According to PBEsol, La6Te4SO [C2/m] has a DOS near E_F (about ±0.4 eV) of 0.589 states/eV per atom. According to GW (G0W0 from r²SCAN), BeHg2ZnTe4 [R3m] (-1.2% biaxial strain in the (10-10) plane) has a theoretical E_g^dir of 0.877 eV. According to MS-PBEl, perovskite YRuO3 (+2.4% isotropic strain within the (010) plane) has a DOS near E_F (about ±0.4 eV) of 0.408 states/eV per atom, a spin polarization ratio near the Fermi energy of -51.97 % and a highest spin moment of any atom of 0.766 Bohr magnetons. Experimentally, unstrained YRuO3 (Pnma) has an ordered moment of 0.33 μB (for Ru, 1.7 K, neutron powder diffraction). According to r2SCAN, GaAlB3N5 [R3m] (external pressure of 20 GPa) has a lowest zone-center optical phonon frequency (negative if imaginary) of 121.9 cm^-1. At the HSE06 level, Ba2MgIn3 [Cm] shows a theoretical electronic band gap of 0.0 eV. According to r2SCAN, MgIn3 [I4/mmm] has a heat of formation of -0.1 eV/atom. At the r2SCAN level, YNi4Ga [Cmmm] (with the lattice vectors of YNi4Si) shows a DOS near E_F (about ±0.2 eV) of 0.501 states/eV per atom. According to MS2, SrMgZn2Al2 [P-3m1] (remark: doubtful: it includes the strain energy of another functional's geometry) has a heat of formation of -0.2 eV/atom. At the PET-OMat-S (machine-learned potential) level, LaIr3B2 [P6/mmm] (remark: without LO-TO splitting) shows a top zone-centre optical mode of 587 cm^-1. According to GW (G0W0 from PBEsol), K4ZnP2 [R-3m] has a theoretical electronic band gap of 2.0 eV. According to r2SCAN, Ta3Ge5As [C2] has an a-axis length of 4.988 Å, a b-axis lattice constant of 8.653 Å, a c lattice constant of 6.727 Å, a calculated density of 11.22 g/cm³, an average nearest-neighbour interatomic distance of 2.640 Å and an interaxial angle β in the conventional cell of 90.54 deg. At the WC level, L12 Ni3In shows a magnetic moment per atom of 0.2 μ_B/atom. At the HSE06 level, AgSeO3 [P21/m] (remark: doubtful: it includes the strain energy of another functional's geometry) shows a heat of formation of -0.3 eV/atom. According to RPA@r²SCAN, ScZrTe [P4/nmm] has a heat of formation of -0.8 eV/atom. According to r2SCAN, Rb4HgP2 [R-3m] (remark: without LO-TO splitting) has a top zone-centre optical mode of 324 cm^-1. According to r²SCAN+SOC, B5N3PAs [Imm2] (+2.25% shear deformation between [001] and [100]) has an E_strain of 3.262 meV atom⁻¹ and a shear stress τ of 5.579 GPa. At the SOGGA11 level, ScBiSe [I4/mmm] shows an atomic volume of 25 Å^3/atom. At the vdW-DF2 level, CaY2S3O [Cm] shows a lowest zone-center optical phonon frequency (negative if imaginary) of 85.25 cm^-1. According to mBEEF, Hf2VAu [P4/mmm] has a heat of formation of -0.3 eV/atom. At the Tersoff (force field) level, beta-cristobalite SiO2 [I-42d] (+4.5% biaxial strain in the (110) plane, other dimensions held) (remark: without LO-TO splitting) shows a top zone-centre optical mode of 1145 cm^-1. Experiment gives unstrained SiO2 (rutile (stishovite), P42/mnm) a highest zone-centre phonon of 967 cm⁻¹ (Raman scattering). According to mBJ, Cs2Mg2CuAgSe4 [C2/m] (remark: doubtful) has a reciprocal of the direction-averaged inverse hole effective mass of 1.442 m_e. At the AM05 level, Pd7Al [Fm-3m] shows a DOS near E_F (about ±0.2 eV) of 1.322 states/eV per atom. According to PBEsol+DMFT, Lu2RhNi [P4/mmm] has a long-time d-shell moment in the paramagnet (maximum over sites) of 0.061 Bohr magnetons, an instantaneous d-shell moment (maximum over sites) of 1.193 Bohr magnetons and a quasi-particle mass in units of the bare band mass of 1.120. According to DD-RSH-CAM, monoclinic NO2 [P21/c] (external pressure of 6 GPa) has a theoretical electronic band gap of 6.3 eV.